Calculated properties

At the PET-OMat-S (machine-learned potential) level, MoTi$_4$N$_3$ (P6$_3$/mmc, #194) shows a lowest zone-center optical phonon frequency (negative if imaginary) of -59.22 cm⁻¹.

According to r2SCAN meta-GGA, Si3As3N (P63/m) (+3% biaxial strain in the (0001) plane, other dimensions held) has a calculated minimum direct band gap of 1.102 eV.

According to DFT (PBE), AlW$_4$Zr$_2$Ta (P4/mmm, #123) (in the unit cell of TaNb$_2$W$_4$Al) has a D(E) averaged from about 0.2 eV below to about 0.2 eV above E$_F$ of 1.016 states/eV per atom.

According to DFT (PBEsol), B$_2$NSb (R3m, #160) has a D(E) averaged from about 0.2 eV below to about 0.2 eV above E$_F$ of 0.214 states/eV per atom and a Fermi velocity averaged over the Fermi surface of 4.812 10⁵ m/s.

According to DFT-LDA, ZnGeAs$_2$ (P-4m2, #115) has a formation energy per atom of -0.11 eV per atom. Experiment gives ZnGeAs2 (I-42d) a formation enthalpy of -73.2 kJ/mol.

According to GFN1-xTB (tight binding), TiSi$_4$C$_5$ (I-4m2, #119) has an atomic volume of 11.3 A^3/atom.

According to PET-OMat-S (machine-learned potential), Ga$_4$As$_3$ (R-3m, #166) (remark: without LO-TO splitting) has a maximum zone-center phonon frequency (no LO-TO splitting) of 144 cm⁻¹.

According to r2SCAN meta-GGA, ordered PbS$_{0.5}$Se$_{0.5}$ (P2/m, #10) (remark: doubtful: it includes the strain energy of another functional's geometry) has a formation energy per atom of -0.69 eV per atom.

At the r2SCAN meta-GGA level, Mn2Sb2Te5 (P-3m1) (spins ferromagnetic) shows a maximum local spin moment of 4.387 μB.

According to PET-MAD-S 1.6 (machine-learned potential), a 2D slab of HgPbSe$_2$ (biaxial in-plane strain ε = -1.5%) has a lowest zone-center optical phonon frequency (negative if imaginary) of 12.02 cm⁻¹.

According to DFT (PBEsol), rocksalt KCl (Fm-3m, #225) has an isotropic Poisson ratio (VRH) of 0.276, a v$_L$ (polycrystal) of 4.008 km/s, an isotropic aggregate V$_S$ of 2.229 km/s and a Debye characteristic temperature from elastic data of 237.8 K. Experimentally, it has a Poisson's ratio of 0.29 (rocksalt), a longitudinal speed of sound of 3.933 km/s (rock salt, 295 K, Hill average from single-crystal elastic constants, ultrasonic pulse), a transverse speed of sound of 2.183 km/s (rock salt, single crystal, 297 K, Hill average of single-crystal elastic constants, resonance) and a Debye temperature of 230 K (sylvite).

According to DFT (PBEsol), TiZrSr$_2$O$_6$ (P4/mmm, #123) has a lowest zone-center optical phonon frequency (negative if imaginary) of -251.7 cm⁻¹.

At the DFT (PBE) level, SiNbO$_4$ (R-3m, #166) shows a ρ of 5.475 g/cm3, a mean nearest-neighbor separation of 1.934 angstrom, a cell parameter a of 3.549 angstrom, a cell length c of 15.43 angstrom and a ⟨d$_{NN}$⟩ (Si site, 8-fold coordination) of 2.044 angstrom.

At the r2SCAN+rVV10 level, BiAgCs$_2$Br$_6$ (Fm-3m, #225) ((001) plane strained biaxially by -1.6%) shows a calculated minimum direct band gap of 2.591 eV. In experiments on BiAgCs2Br6 (Fm-3m), the smallest direct gap is 2.5 eV (film, optical absorption).

At the DFT (PBE) level, TiZrPb$_2$O$_6$ (P4/mmm, #123) (starting from the P4/mmm structure) shows a Debye characteristic temperature from elastic data of 450.3 K.

At the r2SCAN+rVV10 level, 2H-MoTe$_2$ (P6$_3$/mmc, #194) shows a lowest zone-center optical phonon frequency (negative if imaginary) of 23.59 cm⁻¹.

At the DFT (PBEsol) level, ordered Sc$_{0.5}$In$_{0.5}$N (C2/m, #12) ((001) plane strained biaxially by -0.75%) shows a m$_e$* of 0.43 m₀.

At the DFT (PBEsol) level, fluorite-type MgF2 (Fm-3m) shows a calculated minimum direct band gap of 6.967 eV. Measurements on MgF2 (P42/mnm) find a band gap of 12.4 eV (reflectance).

According to SevenNet-l3i5+D3(BJ) (machine-learned potential), GaAlN2 (Cm) (+1% biaxial strain in the (001) plane) has an energy relative to the unstrained structure of 2.344 meV per atom and a mean in-plane stress σ$_∥$ (positive = tensile) of 3.368 GPa.

At the DFT (PBEsol) level, Al$_6$Pt$_6$W (Cm, #8) shows a formation energy per atom of -0.62 eV per atom.

At the DFT (PBE) level, vacancy-ordered double perovskite PbCs$_2$Cl$_6$ shows a lowest zone-center optical phonon frequency (negative if imaginary) of 33.97 cm⁻¹, a direction-averaged optical dielectric constant of 2.960, a long-wavelength refractive index n$_∞$ averaged over polarisation directions of 1.720 and a birefringence Δn (n$_e$ − n$_o$) of 0.000.

At the SCAN level, WHfO$_5$ (C2, #5) ((100) plane strained biaxially by +1.2%) shows a m$_e$* of 2.21 m₀.

According to PET-OMAD-S (machine-learned potential), AlTa$_3$C$_2$ MAX phase (under biaxial strain of -2.25% in the (0001) plane, other dimensions fixed) has an energy relative to the unstrained structure of 21.20 meV per atom and a mean in-plane stress σ$_∥$ (positive = tensile) of -12.32 GPa.

According to GFN1-xTB (tight binding), ReMoW$_2$S$_8$ (P3m1, #156) ((11-20) plane strained biaxially by +1.6%) (remark: doubtful: it relaxed to a cell whose proportions differ from the given one's by over 8%) has an atomic volume of 17.7 A^3/atom.